## WMoS₄ [No. 8], two-dimensional crystal, 2 layers
PBE+D3(BJ) results
hole conductivity effective mass (directional harmonic mean): 0.950 m_e

## TiPtSe₂Te₂, Bi_Te defect (next to 3 Ti) in a sheet, 1 in 8
DFT-r2SCAN results
energy of substitution: 1.33 eV

## zinc-blende BP [F-43m], (110) surface, 11.2 Å film
DFT-PBEsol results
average nearest-neighbour interatomic distance: 1.930 Å
slab thickness between the outermost nuclei: 9.878 Å
shortest interatomic distance d_min: 1.891 Å

## Al₆P₃As₂Sb [No. 5], (100)-oriented surface, 18.0 Å film
DFT-PBEsol results
average nearest-neighbour interatomic distance: 2.406 Å
slab thickness between the outermost nuclei: 16.56 Å
shortest interatomic distance d_min: 2.339 Å

## Pb₂SSe [No. 10], (110)-oriented surface, 3.7 Å film
DFT (LDA) results
theoretical Eg (direct): 0.376 eV
observed: bulk PbS0.5Se0.5 (alloy, Fm-3m): band gap 0.33 eV (300 K)

## α-cristobalite SiO2 [P41212], neutral Si vacancy, 24-atom cell
DFT (LDA) results
M_tot per cell: 4 μ_B
largest on-site spin moment: 0.944 μ_B

## HfMoS4 [Cm]
r2SCAN+D3(BJ) results
remark: doubtful
DOS within ~0.4 eV of EF: 0.136 states/eV per atom

## Mn₂S₃O [No. 31]
DFT-PBEsol results
remark: not the ground state
average distance from S to its 3 nearest neighbors: 2.289 Å

## In3GaSe2S2 [P3m1], Cd substituting for In (site 1 of 3), under -3% of biaxial strain in the (0001) plane, 1 in 12
PBE+D4 results
remark: doubtful
M_tot per cell: 0.000 μ_B
largest on-site spin moment: 0.000 μ_B

## ScCu₂N₂Cl [No. 187], Zr_Sc defect, 1 in 4
DFT-PBEsol results
energy of substitution: -0.56 eV

## scandium niobate [No. 4], V_O× defect (next to 1 Nb), 24-atom cell
DFT-PBE results
M_tot per cell: 1.999 μ_B

## Tl₄Al₄P₄Sb₃As [No. 156]
DFT-PBE results
ΔHf: 0.00 eV per atom

## RbCd₄As₃ [No. 166], (112̄0)-oriented surface, 6.7 Å film
DFT-PBE results
remark: doubtful
DOS within ~0.2 eV of EF: 0.133 states/eV per atom

## TiNb₇N₈ [No. 25], Ta_Nb defect (site 5 of 5), 7.14% Ta
DFT-r2SCAN results
lattice parameter a: 2.964 Å
unit cell dimension b: 11.05 Å
cell parameter along the c axis: 5.138 Å
average distance from the dopant site to its 6 nearest neighbors: 2.195 Å
relative change in volume per atom: -0.007 %

## FeB-type hafnium monosilicide, Oᵢ× defect, 32-atom cell
DFT-PBEsol results
maximum host-atom displacement: 0.152 Å

## BaIn2SiGe [I4mm], (100) surface, 6.9 Å film
PET-OMat-S (machine-learned potential) results
surface energy σ: 0.37 J m⁻²